First-principles data

Formula, Space group, Case, Method, Remark, Result, observed
Al2PtTa, "I4/mmm, no. 139", -, PBEsol, -, density 11.53 g/cm³; mean distance to the nearest neighbour 2.789 Å; lattice constant a 3.983 Å; lattice constant c 7.810 Å; mean distance from the Pt site to its 12 nearest neighbours 2.798 Å, -
Ge6Si5Sn, "Pmm2, no. 25", -, PET-OMAD-S (machine-learned potential), -, volume 22.3 Å³/atom, -
BaVF5, Pmma, -, PBE+U, -, lattice constant a 7.708 Å; lattice constant b 5.491 Å; lattice constant c 5.284 Å, -
PtSn, "Pm-3m, no. 221", -, SevenNet-l3i5 (machine-learned potential), -, shear modulus (Hill average) 1.25 GPa; Young's modulus (Hill average) 3.73 GPa; elastic constant C11 120.9 GPa; elastic constant C12 114.2 GPa; elastic constant C44 0.55 GPa; Poisson's ratio (Hill average) 0.495, -
B1 SSr, -, "+3% uniaxial strain along [001], other dimensions held", HSE03, -, theoretical smallest direct gap 3.773 eV, "unstrained SSr (NaCl type, Fm-3m): smallest direct gap = 4.83 eV (single crystal, 2 K, direct gap at X point)"
Br6KRbSe, "P4/nmm, no. 129", -, r2SCAN+D3(BJ), doubtful: it includes the strain energy of another functional's geometry, formation energy -1.22 eV/atom, -
MgO2Zn, "P3m1, no. 156", -1.5% biaxial strain in the (11-20) plane, PET-MAD-S 1.6 (machine-learned potential), -, "energy relative to the unstrained cell 2.724 meV/atom; mean in-plane stress, positive in tension -2.391 GPa", -
Na2NbSe6Ta, "R3, no. 146", -, PBE, -, theoretical band gap 0.65 eV, -
BaO9Sr2Zr3, "Cmmm, no. 65", -, PBE, -, theoretical band gap 3.23 eV, -
AlGa5P6, "C222, no. 21", -2.4% biaxial strain in the (001) plane, PBEsol, without LO-TO splitting, highest zone-center phonon frequency 453 cm-1, -
PbSnTe2, "P4/mmm, no. 123", +1.6% uniaxial strain along [001], PET-OMat-S (machine-learned potential), -, "energy relative to the unstrained cell 2.480 meV/atom; uniaxial stress, positive in tension 1.389 GPa", -
Hg2SSe, "R-3m, no. 166", -, MS2, -, density of states within about 0.2 eV of the Fermi level 0.466 states/eV per atom; mean Fermi velocity 4.788 10⁵ m/s, -
GeN8Si2Sn2Zr, "Pm, no. 6", -, LDA, -, mean electron effective mass 0.32 m_e, -
SSeW, -, "2D slab, -0.8% biaxial strain in its plane", Stillinger-Weber (force field), -, "energy relative to the unstrained cell 1.814 meV/atom; mean in-plane stress, positive in tension -1.248 N/m", -
CoMo2Ru3, "Cm, no. 8", +1.6% uniaxial strain along [010], SevenNet-l3i5 (machine-learned potential), -, "energy relative to the unstrained cell 1.723 meV/atom; uniaxial stress, positive in tension 2.303 GPa", -
B33 CuZr, -, +3% biaxial strain in the (100) plane, r2SCAN, -, lattice constant a 3.132 Å; lattice constant b 10.77 Å; lattice constant c 4.237 Å; density 7.190 g/cm³; mean distance to the nearest neighbour 2.685 Å; shortest distance from Cu to its first shell of neighbours 2.593 Å, "unstrained CuZr (amorphous, metallic glass): density = 7.33 g/cm³"
GaB5N5P, Amm2, -, PBE+D3(BJ), doubtful, hole mass (harmonic mean over directions) 0.426 m_e, -
AsNaTe2, "P4/mbm, no. 127", at 4.5 GPa, PBEsol, -, theoretical band gap 0.00 eV, -
HfO6Pb2Ti, "Pmm2, no. 25", -1.6% biaxial strain in the (001) plane, PBE+U, -, mean electron effective mass 0.33 m_e, -
GaInN4Sc2, "P21/m, no. 11", -2.4% biaxial strain in the (001) plane, PBEsol, -, longest distance from In to its first shell of neighbours 2.296 Å; strain normal to the (001) plane 1.229 %, -
AgSn2, "Fm-3m, no. 225", -, LDA, doubtful, density of states within about 0.2 eV of the Fermi level 0.531 states/eV per atom; mean Fermi velocity 10.35 10⁵ m/s, -
3R-MoS2, -, +2% uniaxial strain along [0001], PBE+D3(BJ), -, volume 17.5 Å³/atom, unstrained MoS2 (R3m): volume = 17.61 Å³/atom (diffraction)
MnFe3Pd2Pt2, P4mm, -, PET-OMat-S (machine-learned potential), -, formation energy -0.17 eV/atom, -
La2Ru6SiGe3, P-6m2, -1.2% biaxial strain in the (0001) plane, PBE, -, "density of states within about 0.4 eV of the Fermi level 0.888 states/eV per atom; mean in-plane stress, positive in tension -2.977 GPa", -
Mn4Pd2AlBi, Cm, -, PBEsol, not the ground state, volume 15.1 Å³/atom, -
Al2GaInN4, "P-42m, no. 111", -, PBEsol, -, volume 11.8 Å³/atom, -
Na2TaNbO6, R-3, "-3% uniaxial strain along [0001], other dimensions held", HSE06@PBE, -, theoretical smallest direct gap 4.207 eV, -
S2SeSn4Te, "Pm, no. 6", -0.5% biaxial strain in the (001) plane, HSE06@PBE, -, theoretical band gap 0.72 eV, -
INi2P, "Cm, no. 8", +3.6% biaxial strain in the (001) plane, r2SCAN, -, density of states within about 0.2 eV of the Fermi level 0.632 states/eV per atom, -
FeNi7, "Cmmm, no. 65", -1.2% uniaxial strain along [001], PBEsol, -, lattice constant a 4.911 Å; lattice constant b 6.989 Å; lattice constant c 4.856 Å; density 9.298 g/cm³; mean distance to the nearest neighbour 2.424 Å; shortest distance from Fe to its first shell of neighbours 2.428 Å, -
Sr2PdO3, Immm, +2% uniaxial strain along [001], GW (G₀W₀@PBE), -, theoretical smallest direct gap 2.166 eV, -
InGa3S4, P3m1, -, PET-OMat-S+D3(BJ) (machine-learned potential), -, lowest optical phonon at the zone centre (negative if imaginary) 23.34 cm⁻¹, -